{"formula": "L10 AuAg", "sg": "P4/mmm", "case": "+1% biaxial strain in the (100) plane", "xc": "PBE", "volume [Å³ per atom]": 18}
{"formula": "AgZn", "sg": "P4/mmm", "xc": "TPSS", "volume [Å³ per atom]": 15, "observed": "AgZn (Pm-3m): volume 15.72 Å³/atom (diffraction)"}